DFT results

With MS1, we obtain for Fr2KYI6 [Fm-3m] an atomic volume of 53.0 Å³/atom.
With HISS, we obtain for CsCl-type VRu an atomic volume of 12.9 Å³/atom. Measurements on it find a volume of 13.37 Å³/atom (diffraction).
Calculations on CoNi3Ga4Ge4 [I-42m] with r²SCAN+rVV10 yield an atomic volume of 14.2 Å³/atom.
With rVV10, we obtain for rhombohedral SnGeBi<sub>2</sub>Te<sub>5</sub> [R3m] (+0.8% [1-100] uniaxial strain) an atomic volume of 34.8 Å³/atom.
With HSE06 hybrid DFT, we obtain for orthorhombic BaPtAlSn<sub>2</sub> [Imm2] an atomic volume of 25.2 Å³/atom.
Calculations on RuCoNiAl3 [P4mm] (+1% biaxial strain in the (001) plane) with DFT-LDA yield an atomic volume of 12.0 Å³/atom.
With HISS, we obtain for Ga4Al2N3P3 [P3m1] an atomic volume of 15.0 Å³/atom.
With DFT-LDA, we obtain for rhombohedral LaFBrI [R3m] an atomic volume of 27.1 Å³/atom.
With HSE06 hybrid DFT, we obtain for triclinic Sb<sub>3</sub>AsNb<sub>4</sub>O<sub>16</sub> [P1] an atomic volume of 14.4 Å³/atom.
Calculations on tetragonal ZrTiZnIn [P4mm] with r2SCAN meta-GGA yield an atomic volume of 18.6 Å³/atom.
With r²SCAN+D3(BJ)-ATM, we obtain for CuAlTe2 [I-42d] an atomic volume of 27.0 Å³/atom.
Calculations on monoclinic Sr<sub>2</sub>IrCd [Cm] ((001) plane strained biaxially by +2.25%) with optB88-vdW yield an atomic volume of 34.7 Å³/atom.
Calculations on trigonal ZrSnPt<sub>3</sub>Se<sub>10</sub> [P3m1] (at p = 3 GPa) with r²SCAN+D3(BJ) yield an atomic volume of 21.3 Å³/atom.
Calculations on tetragonal Pt<sub>2</sub>AgAu<sub>5</sub> [I4/mmm] (-2% [110] uniaxial strain) with TM yield an atomic volume of 16.5 Å³/atom.
With r²SCAN+SOC, we obtain for L12 TaIr3 [Pm-3m] an atomic volume of 14.8 Å³/atom. As measured, it has a volume of 14.70 Å³/atom (diffraction).
With DFT (PBEsol), we obtain for trigonal Cd<sub>2</sub>Zn<sub>4</sub>Se<sub>3</sub>Te<sub>3</sub> [P3m1] an atomic volume of 27.0 Å³/atom.
Calculations on monoclinic Ca<sub>2</sub>PbBr<sub>6</sub> [C2/m] ((001) plane strained biaxially by -1.2%) with HSE06+D3(BJ) yield an atomic volume of 31.9 Å³/atom.
Calculations on rhombohedral Ge<sub>4</sub>SnSSe<sub>4</sub> [R3m] with r²SCAN+rVV10 yield an atomic volume of 23.3 Å³/atom.
With TM, we obtain for tetragonal VCu [P4/mmm] an atomic volume of 12.2 Å³/atom.
With r2SCAN meta-GGA, we obtain for triclinic TiMo<sub>5</sub> [P-1] an atomic volume of 15.6 Å³/atom.
Calculations on rhombohedral Ga<sub>3</sub>Al<sub>2</sub>As<sub>4</sub>Sb [R3m] with PET-OMat-S+D3(BJ) (machine-learned potential) yield an atomic volume of 24.1 Å³/atom.
Calculations on orthorhombic ordered Mg<sub>3</sub>In<sub>0.5</sub>Al<sub>0.5</sub> [Amm2] with HSE06 hybrid DFT yield an atomic volume of 21.9 Å³/atom.
With MACE-MPA-0 (machine-learned potential), we obtain for trigonal ordered GaAs<sub>0.5</sub>Sb<sub>0.5</sub> [P3m1] (-1.2% [11-20] uniaxial strain) an atomic volume of 26.6 Å³/atom.
With PET-OMAD-S (machine-learned potential), we obtain for Ga5P3Sb2 [R3m] an atomic volume of 23.2 Å³/atom.
With PET-OMat-S (machine-learned potential), we obtain for tetragonal V<sub>2</sub>Sn [I4/mmm] ((100) plane strained biaxially by -1%) an atomic volume of 15.8 Å³/atom.
Calculations on tetragonal GdAg<sub>2</sub>Si<sub>2</sub> [I4/mmm] with HSE06 hybrid DFT yield an atomic volume of 18.7 Å³/atom.
With DFT (PBEsol), we obtain for trigonal ordered Ge<sub>0.125</sub>Si<sub>0.875</sub> [P3m1] ((10-10) plane strained biaxially by -1%) an atomic volume of 20.0 Å³/atom.
With SevenNet-l3i5 (machine-learned potential), we obtain for half-Heusler TiPtGe [F-43m] (at 10 GPa) an atomic volume of 16.9 Å³/atom.
Calculations on orthorhombic PtPd<sub>2</sub> [Cmcm] (-4.5% [001] uniaxial strain) with DFT (PBEsol) yield an atomic volume of 14.6 Å³/atom.
With DFT (PBEsol), we obtain for orthorhombic Ga<sub>2</sub>Sc<sub>2</sub>BN<sub>5</sub> [Imm2] an atomic volume of 11.2 Å³/atom.
With DFT (PBEsol), we obtain for AgCu2SbTe4 [I-42m] (at 6 GPa) an atomic volume of 26.2 Å³/atom.
Calculations on Sr2MoH2 [Fmmm] with HSE06 hybrid DFT yield an atomic volume of 24.2 Å³/atom.